Simulation summary

## AcTiO3 (space group R-3c)
r²SCAN results
remark: the magnetic order is undecided
magnetic moment: 0.20 Bohr magnetons per atom

## tetragonal Rb₂LiAlSb₂ (space group P4̄m2, #115)
GGA-PBE results
formation energy from the elements: -0.47 eV/atom

## Cs2NaMnCl6 (space group I4/mmm)
r²SCAN+rVV10 results
formation energy from the elements: -2.01 eV/atom

## orthorhombic Y₂Mg₃ZrSi₄ (space group Amm2, #38)
r²SCAN results
volume per atom: 20.1 A^3/atom

## monoclinic MgFeMo₂O₈ (space group P2, #3)
r²SCAN+U results
theoretical band gap Eg: 1.22 eV

## tetragonal LaSn (space group I4₁/amd, #141)
GGA-PBE results
formation energy from the elements: -0.79 eV/atom

## hexagonal CsRuO₃ (space group P6̄m2, #187)
PET-OMat, on slabs that it relaxed and DFT didn't results
Wulff-averaged surface energy from slabs optimized solely with a machine-learned force field: 0.16 J m⁻²
fraction of the equilibrium crystal shape covered by its dominant {hkl} family, from slabs relaxed only with a machine-learning potential: 82 %
Wulff shape flatness (slabs relaxed with an MLIP only): 1
Wulff shape elongation (slabs relaxed with an MLIP only): 4.04
equilibrium morphology sphericity from slabs optimized solely with a machine learning force field: 0.76

## triclinic Lu₄BiO₄Br (space group P1̄, #2)
HSE results
theoretical band gap Eg: 1.80 eV

## orthorhombic Zn₃H₂Cl₄ (space group Fdd2, #43)
r²SCAN results
volume per atom: 24.5 A^3/atom

## rhombohedral Fe₃VO₆ (space group R3, #146)
r²SCAN results
formation energy from the elements: -1.93 eV/atom

## Cu2MnIn (space group Fm-3m)
r²SCAN results
formation energy from the elements: -0.06 eV/atom

## tetragonal PaPtSi (space group I4₁md, #109)
r²SCAN results
formation energy from the elements: -1.04 eV/atom

## Li3MnFe2F12 (space group I41md)
a study of an altermagnet's splitting in HSE06 (with r²SCAN's k-mesh correction) results
remark: from a coarse k-mesh
mean AM spin splitting at the HSE06 level: 0.185 eV

## CuSc2S3Cl (space group R-3m)
r²SCAN+D3 results
crystal density: 3.32 g cm⁻³
formation energy ΔEcp relative to the most competing phases: 49 meV per atom

## monoclinic Pd₂S₃Cl (space group C2/m, #12)
r²SCAN+rVV10 results
volume per atom: 19.8 A^3/atom

## ScPt2In (space group I4/mmm)
r²SCAN results
formation energy from the elements: -1.01 eV/atom

## tetragonal ZnCoS₂ (space group I4̄2d, #122)
r²SCAN results
maximal altermagnetic spin-splitting energy: 0.11 eV
E(lowest non-altermagnetic order) − E(lowest altermagnetic order): 18.8 meV per magnetic atom

## hexagonal PtSn
the RPA on formation and cohesion (on PBEsol's orbitals) results
remark: from white Sn
formation energy from exact exchange plus RPA correlation (EXX+RPA): -0.64 eV/atom
experimental value: formation enthalpy -117 kJ/mol, or -0.607 eV per atom (give or take 0.022, at 298 K, by direct calorimetry)

## Sr2LuTaO6 (space group R-3)
r²SCAN results
magnetic moment: 0.00 Bohr magnetons per atom

## CeRhPd2 (space group P4/mmm)
r²SCAN results
magnetic moment: 0.00 Bohr magnetons per atom

## triclinic Zr₂IBrCl₂ (space group P1̄, #2)
r²SCAN+rVV10 results
volume per atom: 25.7 A^3/atom

## orthorhombic YbTaB₂ (space group Amm2, #38)
r²SCAN results
volume per atom: 13.9 A^3/atom

## Sr2CrF6 (space group I4/mmm)
r²SCAN+U results
theoretical minimum direct energy gap: 1.88 eV

## cubic Fe₂TiSi (space group Fm3̄m, #225), compare: mixture
GGA-PBE results
volume per atom (PBE): 11.51 A^3/atom
ΔEf (PBE): -0.694 eV/atom

## orthorhombic CsRb₂P (space group Cmcm, #63)
r²SCAN+rVV10 results
magnetic moment: 0.00 Bohr magnetons per atom

## rhombohedral CrTiO₃ (space group R3c, #161)
r²SCAN+rVV10 results
maximum magnetic moment on an individual atom: 2.59 μB
volume magnetization μ0M: 0.92 T

## tetragonal ThMn₂Fe₂Si₄ (space group P4mm, #99)
r²SCAN results
crystal density: 7.59 g cm⁻³
cohesive energy: 4.91 eV/atom
DOS(EF): 0.323 per eV per atom

## monoclinic V₂MoTc₂Cl₁₅ (space group C2, #5)
r²SCAN+rVV10 results
formation energy from the elements: -1.35 eV/atom

## hexagonal Cr₄CN₃ (space group P6̄m2, #187)
GGA-PBE results
K0: 356 GPa

## monoclinic FeVO₃F (space group Cc, #9)
r²SCAN+U results
maximal altermagnetic spin-splitting energy: 0.65 eV
average altermagnetic (AM) splitting of opposite-spin bands: 0.075 eV
E(lowest non-altermagnetic order) − E(lowest altermagnetic order): 5.8 meV per magnetic atom

## monoclinic NiZr₂S₄ (space group C2/m, #12), no spin
r²SCAN+rVV10 results
volume per atom: 19.4 A^3/atom

## hexagonal Rh₃Pd₃Sn₂Ge (space group P6̄2m, #189)
r²SCAN results
magnetic moment: 0.00 Bohr magnetons per atom